| compound | symmetry | system | expt. | functional | remark | result |
|---|---|---|---|---|---|---|
| Hf1 O1 Se1 | P4/nmm | (110) in-plane biaxial strain of -1.5% | - | r²SCAN | - | mean atomic volume 14.4 Å³/atom |
| As1 Cs1 Na2 | R-3m | - | - | PBEsol | - | relative energy E<sub>rel</sub> (reference: Pmmn structure) 28.91 meV/atom |
| Ca1 O1 S1 | Imm2 | - | - | r²SCAN | - | mean atomic volume 18.2 Å³/atom |
| GeSbS | C2/m | - | - | r2SCAN+rVV10 | - | N(E) within ~0.2 eV of E<sub>F</sub> 0.166 states/eV per atom |
| Pd1 Zn8 | I4/mmm | - | - | SG4 | - | ΔH<sub>f</sub> -0.14 eV per atom |
| Y2GaAlN4 | C2/m | +1% uniaxial strain along [010], other dimensions held | - | LDA | - | calculated VBM–CBM gap 1.03 eV |
| Mg4 Pd1 Zn2 | R-3m | - | - | HSE06 | - | mean atomic volume 18.8 Å³/atom |
| N4 S3 Se1 Sr10 | P1 | biaxially strained by -3% in the (010) plane, cell otherwise fixed | - | PET-OMAD-S (machine-learned potential) | - | ΔE vs. the undeformed cell 17.92 meV/atom; mean in-plane stress σ<sub>∥</sub> (positive = tensile) -4.129 GPa |
| HfZr2SiC4 | P3m1 | at 2.5 GPa | - | r²SCAN | - | mean atomic volume 14.6 Å³/atom |
| CoNiInSb | Pmn21 | - | - | TM | - | N(E) within ~0.2 eV of E<sub>F</sub> 0.637 states/eV per atom |
| Ca4 Se3 | R-3m | - | - | rev-vdW-DF2 | - | ΔH<sub>f</sub> -1.76 eV per atom |
| CuAl2O4 | Fd-3m | +1% uniaxial strain along [111], other dimensions held | - | PBEsol | - | magnetic moment 0.14 μ_B/atom |
| cubic tricobalt tetraselenide | - | - | - | r²SCAN | - | calculated VBM–CBM gap 0.00 eV |
| Bi1 Na1 O6 Ru1 Sb1 | R3 | (0001) in-plane biaxial strain of +1.2% | - | CHGNet 0.3.0 (machine-learned potential) | - | mean atomic volume 13.8 Å³/atom |
| YPd4Cu2Si | R-3m | -1.5% biaxial strain in the (0001) plane | - | PET-OMat-S (machine-learned potential) | - | mean atomic volume 15.4 Å³/atom |
| B2 MnRh | - | - | volume 14.10 Å³/atom (diffraction) | r²SCAN | - | mean atomic volume 13.8 Å³/atom |
| Co3 Ge3 Pd1 Si1 | Cm | (100) in-plane biaxial strain of -1.6% | - | HSE06 | - | calculated VBM–CBM gap 0.00 eV |
| ZrAgSn | P-62m | - | - | r²SCAN | doubtful | N(E) within ~0.2 eV of E<sub>F</sub> 0.546 states/eV per atom |
| PbHg2ZnSe4 | Pm | - | - | SevenNet-l3i5 (machine-learned potential) | - | mean atomic volume 30.9 Å³/atom |
| Ca3V2O8 | C2/m | -0.75% uniaxial strain along [010] | - | PBEsol | - | hole eff. mass (directional harmonic avg.) 2.227 m₀; ΔE vs. the undeformed cell 0.277 meV/atom; uniaxial normal stress (compression negative) -0.856 GPa |
| Be1 Ga2 Te4 | I-4 | (001) in-plane biaxial strain of +1% | - | PBEsol | - | m<sub>e</sub>* 0.32 m₀ |
| NbSnPtTe6 | R3 | - | - | r2SCAN+SOC | doubtful | N(E) within ~0.2 eV of E<sub>F</sub> 0.436 states/eV per atom |
| MgPd5Al4 | P4/mmm | -1% biaxial strain in the (100) plane | - | OFR2 | - | N(E) within ~0.2 eV of E<sub>F</sub> 0.339 states/eV per atom; mean in-plane stress σ<sub>∥</sub> (positive = tensile) -1.372 GPa |
| Pd2 Si4 Ti1 Zr1 | Pm | (001) in-plane biaxial strain of -1.5% | - | r2SCAN+rVV10 | - | N(E) within ~0.2 eV of E<sub>F</sub> 0.396 states/eV per atom |
| Co1 Ni3 | I4/mmm | - | - | PET-OMat-S (machine-learned potential) | without LO-TO splitting | highest optical phonon frequency at Γ 275 cm-1 |
| CdHg3Mg4S2Se6 | Cm | +1% uniaxial strain along [010] | - | r²SCAN | - | mean atomic volume 27.0 Å³/atom |
| Ge2 Mo1 Ni2 Si4 | C222 | - | - | r²SCAN | - | ΔH<sub>f</sub> 0.13 eV per atom |
| Au1 Ba1 P1 | I-4m2 | constrained to the SrAuP lattice | - | AM05+U+SOC | - | N(E) within ~0.2 eV of E<sub>F</sub> 0.163 states/eV per atom |
| Ca2 I2 O2 Zn1 | C2/m | - | - | r²SCAN | - | ΔH<sub>f</sub> -2.23 eV per atom |
| CdZn3SeTe3 | Amm2 | - | - | PET-OMat-S (machine-learned potential) | - | bulk modulus 41 GPa |
| Ba1 Cl10 Ga2 Sr1 | Imm2 | - | - | r²SCAN | - | calculated E<sub>g</sub> (direct) 2.944 eV |
| SnReSe4 | P2/m | - | - | r2SCAN+rVV10 | - | mean atomic volume 23.6 Å³/atom |